Simulation summary

Calculations on the (110) surface of Ti2VSn [P4/mmm] (4.7 Å film) with HSE06 yield a net spin moment of 0.84 Bohr magnetons per atom.
Calculations on orthorhombic TaVB₃ [Cmcm, No. 63] with r2SCAN yield an a of 3.192 angstrom, a b-axis lattice constant of 18.71 angstrom and a length of lattice vector c of 3.047 angstrom.
Calculations on Y5ScAs3Te3 [Cm] with HSE06 yield a calculated energy gap of 0.00 eV.
With HSE06, we obtain for a lead-on-indium substitution in orthorhombic AgInPtO₄ [Imma, No. 74] (site fraction 1/4) a calculated maximum gap around the Fermi energy of 0.339 eV, a calculated highest occupied to lowest unoccupied eigenvalue gap of 0.339 eV and a largest local spin magnetic moment μ_spin of 0.172 Bohr magnetons.
With LDA, we obtain for a zinc-on-germanium substitution (4-fold site) in orthorhombic ordered CaPd₂Sn₀.₅Ge₁.₅ [C222, No. 21] (site fraction 1/9) a density of states N(E) averaged over approximately E_F ± 0.4 eV of 0.483 states/eV per atom.
With r2SCAN, we obtain for the (100) facet of tetragonal Ta₈Mo [I4/mmm, No. 139] (t_film = 14.7 Å) an average nearest-neighbour interatomic distance of 2.763 angstrom, a vertical distance between the film's topmost and bottommost nuclei of 12.83 angstrom and a minimum nearest-neighbour distance of 2.666 angstrom.
With PET-OMat-S (machine-learned potential), we obtain for orthorhombic ordered Hf₁.₅Zr₀.₅Ni₂Au [Amm2, No. 38] a bulk elastic modulus of 160 GPa.
With r2SCAN, we obtain for trigonal ordered CaAuP₀.₅Sb₀.₅ [P3m1, No. 156] (remark: doubtful: it includes the strain energy of another functional's geometry) a formation energy per atom of -0.91 eV per atom.
With LDA, we obtain for orthorhombic TiVNi₂Si₂Ge₂ [Fmmm, No. 69] (remark: doubtful: it includes the strain energy of another functional's geometry) a formation energy per atom of -0.37 eV per atom.
In the lab, bulk SiP (Cmc21) shows a band gap of 1.71 eV. With r2SCAN+D3(BJ), we obtain for a sheet of SiP [R3m] (2 layers) a calculated energy gap of 1.08 eV.
With HSE06, we obtain for cubic Ti₂Rh₆B [Fm3̄m, No. 225] a density of states N(E) averaged over approximately E_F ± 0.4 eV of 0.411 states/eV per atom.
With PBEsol, we obtain for orthorhombic ordered Nb₃Sn₀.₅Ge₀.₅C [Amm2, No. 38] an average volume per atom of 15.2 Å³/atom.
With PBEsol, we obtain for Ta3NbNi4 [I4mm] an average volume per atom of 14.1 Å³/atom.
Calculations on hexagonal Mg₃La₃Au₂In [P6̄2m, No. 189] with PBEsol yield an average volume per atom of 25.2 Å³/atom.
With HISS, we obtain for the (100) facet of orthorhombic GaAl₂As₃ [Pmn2₁, No. 31] (t_film = 6.0 Å) an electron affinity χ of 4.82 eV.
Calculations on Tl substituting for In in InNbO4 [P2/c] (1 in 4) with rev-vdW-DF2 (remark: doubtful: it includes the strain energy of another functional's geometry) yield a ΔE_sub of 2.55 eV.
With HISS, we obtain for the (112̄0) facet of rhombohedral CaSb [R3m, No. 160] (t_film = 4.8 Å) an electron affinity χ of 3.06 eV.
With r2SCAN, we obtain for a neutral tellurium vacancy (next to 3 Ba, 2 Ca and 1 Sn) in monoclinic Ba₂CaSnTe₄ [P2/m, No. 10] (supercell of 32 atoms) an average outward displacement of the defect's nearest neighbors of -0.063 angstrom and a maximum host-atom displacement of 0.624 angstrom.
With evGW@r2SCAN, we obtain for a neutral tellurium vacancy (next to 2 Cd and 2 Zn) in monoclinic ordered Cd₀.₇₅Zn₀.₂₅Se₀.₅Te₀.₅ [Pm, No. 6] (supercell of 32 atoms) a calculated maximum gap around the Fermi energy of 2.202 eV and a calculated highest occupied to lowest unoccupied eigenvalue gap of 2.202 eV.
Experimentally, Bi2MoO6 (Pca21) has a volume of 13.62 Å³/atom (diffraction). With r2SCAN, we obtain for orthorhombic Bi₂MoO₆ [Aea2, No. 41] an average volume per atom of 14.1 Å³/atom.
Calculations on a slab model of the (110) surface of Ba₂AuSb (around 12 Å in thickness, indices relative to the ordered structure's axes, outermost Sb exchanged for P) with PBEsol yield a calculated energy gap of 0.54 eV.
Calculations on the (100) facet of tetragonal Ag₂InBS₄ [I4̄, No. 82] (t_film = 8.3 Å) with r2SCAN yield an E_surf of 0.70 J m⁻².
With optB88-vdW, we obtain for the (001) facet of monoclinic CsAuSe₂S [C2/c, No. 15] (t_film = 3.5 Å) (remark: doubtful: it includes the strain energy of another functional's geometry) an E_surf of 0.21 J m⁻².
Calculations on an iron-on-manganese substitution (8-fold site) in tetragonal Ti₂WMn₃ [P4/mmm, No. 123] (8.33% Fe substitution) with PBEsol yield an a of 2.945 angstrom, a length of lattice vector c of 8.840 angstrom, a mean dopant-site bond length (CN = 8) of 2.534 angstrom and a change in cell volume per atom of -0.274 %.
Calculations on cubic InCoSb [F4̄3m, No. 216] with r2SCAN yield a density of states N(E) averaged over approximately E_F ± 0.4 eV of 0.675 states/eV per atom.
Calculations on a neutral tin vacancy (next to 2 Si and 2 Sn) in orthorhombic ordered Si₀.₅Ge₀.₁₂₅Sn₀.₃₇₅ [Cmm2, No. 35] (32-site supercell, all Δμ = 0 relative to the elemental phases) with r2SCAN+SOC yield a ΔE_f of 2.15 eV.
With r2SCAN, we obtain for the (11-20) surface of In2Ga2N3As [P3m1] (3.5 Å film) an average nearest-neighbour interatomic distance of 1.957 angstrom, a vertical distance between the film's topmost and bottommost nuclei of 3.149 angstrom and a minimum nearest-neighbour distance of 1.830 angstrom.
With BLYP, we obtain for orthorhombic Zr₂ScRhCu₂Al₃ [Amm2, No. 38] (remark: doubtful: it includes the strain energy of another functional's geometry) a ΔH_mix relative to Zr₃RhCu₂Al₃ (P6̄2m) and Sc₃RhCu₂Al₃ (P6̄2m) of 2.662 meV atom⁻¹.
With TM, we obtain for a bismuth-on-titanium substitution in orthorhombic CaTiO₃ (site fraction 1/8) (remark: doubtful: the moment doesn't fit the electron count, so bands are partly filled on this k-mesh) a total magnetization of the cell of 0.775 Bohr magnetons and a largest local spin magnetic moment μ_spin of 0.157 Bohr magnetons.
Calculations on the (100) surface of MgZnO2 [P4/nmm] (4.5 Å film) with r2SCAN yield an ionization potential (IP) of 4.37 eV.
Calculations on a silver-on-germanium substitution in β-Ge₃N₄ (8.33% Ag substitution) with DD-RSH-CAM yield a calculated highest occupied to lowest unoccupied eigenvalue gap of 2.294 eV, a total magnetization of the cell of 1 Bohr magnetons and a largest local spin magnetic moment μ_spin of 0.672 Bohr magnetons.
With EAM (force field), we obtain for tetragonal CoAgCu₄ [P4mm, No. 99] an average volume per atom of 12.9 Å³/atom.